Computed values

compound	space group	system	functional	remark	result	experiment
L12 Au3Ag	-	-	DFT-LDA	-	calculated band gap 0.0 eV	-
Li7Mg	P-6m2	-	revPBE	-	average DOS within approximately ±0.4 eV of the Fermi level 0.453 states/eV per atom	-
β′-AgCd	-	at a pressure of 6 GPa	DFT (PBE)	-	mean atomic volume 18 A^3/atom	AgCd (Pm-3m) at ambient pressure: volume 18.46 Å³/atom (diffraction)
B1 SrO	-	at a pressure of 9 GPa	DFT (PBEsol)	-	Hill shear modulus 69.57 GPa; Young's modulus E in the Hill approximation 177.8 GPa; elastic stiffness c11 274.2 GPa; elastic stiffness c12 62.92 GPa; elastic stiffness c44 52.26 GPa	SrO (Fm-3m) at ambient pressure: shear modulus 58.7 GPa (300 K, Hill average of single-crystal elastic constants), C12 42.5 GPa (single crystal, 240 K), C44 56 GPa; SrO (cubic, Fm-3m) at ambient pressure: Young's modulus 143 GPa (polycrystal, 293 K, isotropic average from single-crystal data); SrO (rock salt, Fm-3m) at ambient pressure: C11 160.1 GPa (single crystal)
Ta2VN3	P-6m2	-	r2SCAN meta-GGA	-	softest optical mode frequency at q = 0 (negative if unstable) 131.5 cm⁻¹	-
NaPCO	R3m	-	DFT (PBEsol)	without LO-TO splitting	top zone-centre optical mode 1798 cm⁻¹	-
NaCl-type BaS	-	+1.5% biaxial strain parallel to (111), zero out-of-plane strain	RPBE	-	m_h* (harmonic average over directions) 0.636 m0	-
HfMoN	P3m1	-	r2SCAN meta-GGA	-	mean atomic volume 14 A^3/atom	-